Calculated properties

Task: estimate the DFT (r2SCAN) result for the (11-20) CoMn surface in P-6m2 (7.3 Å thin film) (remark: doubtful).
Answer: density of states within about 0.2 eV of the Fermi energy 1.850 states/eV per atom

Q: What does r²SCAN+rVV10 give for a sheet of Ti2Te2P in R-3m (1 layer) (remark: doubtful: it includes the strain energy of another functional's geometry)?
A: The E_form is -0.99 eV per atom.

Task: estimate the DFT (PBEsol) result for the (100) surface of TaAs in I41md (5.2 Å film) (remark: doubtful: it includes the strain energy of another functional's geometry).
Answer: surface energy 2.58 J m⁻²

Task: estimate the PET-OMat-S (machine-learned potential) result for the (100) ordered SnSe0.5Te0.5 surface in C2/m (14.2 Å thin film).
Answer: surface energy 0.18 J m⁻²

Task: estimate the HSE06@PBE result for the (100) cristobalite-type BAsO4 surface (9.0 Å thin film).
Answer: computed lowest direct bandgap 5.000 eV

Q: What does DFT (PBEsol) give for the (10-10) MoN surface in P63/mmc (7.4 Å thin film)?
A: The electron work function is 4.81 eV.
In the lab, MoN (phase not stated) shows a work function of 5.33 eV (capacitor top electrode material).

Q: What does DFT-LDA give for a (100) film of NbSiAs (with a thickness of about 10 Å)?
A: The density of states within about 0.2 eV of the Fermi energy is 0.405 states/eV per atom.

Task: estimate the DFT (PBEsol) result for TbTe in Fm-3m (remark: doubtful: the cell may not be fully relaxed).
Answer: lattice constant a 6.148 Å, mass density 8.188 g/cm³, average distance from each atom to its closest neighbor 3.074 Å and mean Tb–neighbor distance (6 nearest neighbors) 3.074 Å
In the lab, TbTe (Fm-3m) shows a = 6.101 Å (NaCl type).

Q: What does DFT (PBE) give for YNiRh4 in Cmmm?
A: The density of states within about 0.4 eV of the Fermi energy is 1.338 states/eV per atom.

Task: estimate the DFT (PBEsol) result for the point defect Mg_Al in AlGaPSb in R3m (substitution level 1/7).
Answer: lattice constant a 4.070 Å, lattice constant c 20.57 Å, mean dopant-site bond length (CN = 4) 2.627 Å and change in average atomic volume 0.158 %

Task: estimate the DFT (PBE) result for the (110) zinc blende ZnSe surface in F-43m (9.8 Å thin film).
Answer: EA 3.60 eV
In the lab, it shows an electron affinity of 4.12 eV ((110) face, photoemission ionisation energy minus band gap).

Task: estimate the DFT (PBE) result for the (100) NiBaS2 surface in P4/nmm (8.8 Å thin film).
Answer: average distance from each atom to its closest neighbor 2.462 Å, slab thickness d between the centres of the outermost atoms 6.748 Å and minimum interatomic distance 2.221 Å

Task: estimate the PET-MAD-S 1.6 (machine-learned potential) result for the (11-20) ordered Sc0.5Al0.5N surface in R-3m (9.1 Å thin film).
Answer: surface energy 2.92 J m⁻²

Q: What does DFT (r2SCAN) give for a (100) film of TiTaSi2 (ca. 10 Å thick, in the ordered crystal's own setting, outermost Ti sites occupied by Zr)?
A: The electron work function is 3.80 eV.

Task: estimate the DFT (PBEsol) result for a (111) film of Al3Li (with a thickness of about 12 Å) (remark: doubtful).
Answer: density of states within about 0.2 eV of the Fermi energy 0.403 states/eV per atom

Q: What does HSE03 give for the (010) surface of TiSiO4 in Cmmm (6.3 Å film)?
A: The E_vac − E_VBM is 8.65 eV.